Calculated properties

According to r²SCAN0, stannite Cu2HgSnSe4 has a theoretical minimum direct band gap of 1.021 eV. In the lab, it shows a band gap of 0.17 eV (stannite, 300 K, direct).
At the DFT-HSE06 level, In6S7 (space group P2_1/m) ((001) biaxial strain, ε = +1.5%) shows a theoretical minimum direct band gap of 0.929 eV. In experiments on unstrained In6S7 (P21/m), the band gap is 0.64 eV (single crystal, electrical conductivity and Hall coefficient against temperature).
According to DFT-PBEsol, Sr2SiTeSe3 (space group P21/m) has a theoretical minimum direct band gap of 1.516 eV.
According to DFT (LDA), a two-dimensional crystal of PtSeTe has a theoretical minimum direct band gap of 0.809 eV.
According to HISS, rhombohedral BiFeO3 (space group R3c) (+2% biaxial strain in the (11-20) plane, other dimensions held) has a theoretical minimum direct band gap of 4.396 eV and a maximum site-projected spin moment of 4.148 μB. When unstrained BiFeO3 (perovskite, R3c) is measured, the ordered moment is 3.7 μB (for Fe, neutron diffraction).
According to DFT (LDA), InAlO3 (space group R3c) ((0001) biaxial strain, ε = -1.5%) has a theoretical minimum direct band gap of 2.552 eV.
According to DFT-r2SCAN, Zn3SSe2 (space group P3m1) has a theoretical minimum direct band gap of 1.912 eV.
According to mBJ, Cd2Zn5S7 (space group R3m) has a theoretical minimum direct band gap of 3.006 eV.
According to HSE06+D3, Sn4GeS4Se6 (space group P3m1) (+1.2% uniaxial deformation along [0001]) has a theoretical minimum direct band gap of 1.101 eV, an E_strain of 0.104 meV atom⁻¹ and a σ (uniaxial, tension positive) of 0.191 GPa.
According to BEEF-vdW, Al8P3Sb5 (space group P3m1) has a theoretical minimum direct band gap of 0.145 eV.
According to DFT-PBEsol, CuGaSi2O6 (space group R3) (at a pressure of 20 GPa) has a theoretical minimum direct band gap of 1.339 eV.
According to DFT-HSE06, Mg4Ta2O9 (space group P321) has a theoretical minimum direct band gap of 2.494 eV.
According to HSE12s, SrZnTi2N4 (space group P4mm) has a theoretical minimum direct band gap of 1.478 eV.
At the DFT-r2SCAN level, MgCd4Zn3Se8 (space group P3m1) (at the lattice parameters of MgCd4Zn3S8) shows a theoretical minimum direct band gap of 1.447 eV.
At the DFT-r2SCAN level, SrCd2Sb2 (space group P-3m1) shows a theoretical minimum direct band gap of 0.373 eV.
At the DFT-HSE06 level, Sc2STe2 (space group R-3m) ((0001) biaxial strain, ε = +1.6%) shows a theoretical minimum direct band gap of 1.699 eV.
At the DFT-HSE06 level, CsSrCO3F (space group P-6m2) (-2% biaxial strain in the (11-20) plane) shows a theoretical minimum direct band gap of 6.088 eV, an E_strain of 4.495 meV atom⁻¹ and a half-trace of the in-plane stress tensor (compression negative) of -1.867 GPa.
At the DFT-PBEsol level, Cu2CdSiSe2Te2 (space group C2) (at the lattice parameters of Cu2CdSiS2Te2) shows a theoretical minimum direct band gap of 0.645 eV.
According to DFT (LDA), Mg4Zn3O7 (space group R-3m) (-3% biaxial strain in the (0001) plane) has a theoretical minimum direct band gap of 2.420 eV.
According to DFT-r2SCAN, SrCa2MoN4 (space group Pmn2_1) (at a pressure of 2 GPa) has a theoretical minimum direct band gap of 3.058 eV.
According to DFT-r2SCAN, antipolar orthorhombic ZrO2 ((001) biaxial strain, ε = -0.8%) has a theoretical minimum direct band gap of 4.406 eV. Experimentally, unstrained ZrO2 (monoclinic, P21/c) has a smallest direct gap of 5.3 eV (electron energy loss spectroscopy).
According to SG4, KLiZn3O4 (space group Cm) (+0.5% biaxial strain in the (001) plane) has a theoretical minimum direct band gap of 1.578 eV.
According to DFT (LDA), C2H2N4O12 (space group P21/c) (-2.4% biaxial strain in the (010) plane) has a theoretical minimum direct band gap of 3.936 eV.
According to DD-r²SCANH, NaC9H7O7 (space group P-1) (-1.5% uniaxial deformation along [001]) has a theoretical minimum direct band gap of 6.306 eV.
According to DFT-HSE06, B2In3N4P (space group I-4m2) has a theoretical minimum direct band gap of 0.773 eV.
At the DFT (LDA) level, CHF3 (space group P6_3) (at a pressure of 8 GPa) shows a theoretical minimum direct band gap of 10.11 eV.
At the DFT-HSE06 level, BaCaAl4O8 (space group Pm) (-2.25% (100) biaxial strain, out-of-plane dimension fixed) shows a theoretical minimum direct band gap of 6.317 eV, a median energy of optical excitations of 14.30 eV, an E_strain of 13.02 meV atom⁻¹ and a half-trace of the in-plane stress tensor (compression negative) of -8.421 GPa.
According to DFT-r2SCAN, Pb4MgS2Se3 (space group R-3m) has a theoretical minimum direct band gap of 0.809 eV.
At the evGW@r²SCAN level, C6H3Cl3 (space group C2/c) ((001) biaxial strain, ε = -2.4%) shows a theoretical minimum direct band gap of 6.996 eV.
At the HISS level, Ga2AsSb (space group P3m1) (at the lattice parameters of Ga2PSb) shows a theoretical minimum direct band gap of 0.515 eV. As measured, unstrained GaAs0.5Sb0.5 (alloy, F-43m) has a band gap of 0.81 eV.
According to DFT-PBEsol, Sr2CdZnO2Te2 (space group P3m1) has a theoretical minimum direct band gap of 1.304 eV.
At the optB88-vdW level, SiBi4Se7 (space group P-3m1) shows a theoretical minimum direct band gap of 0.366 eV.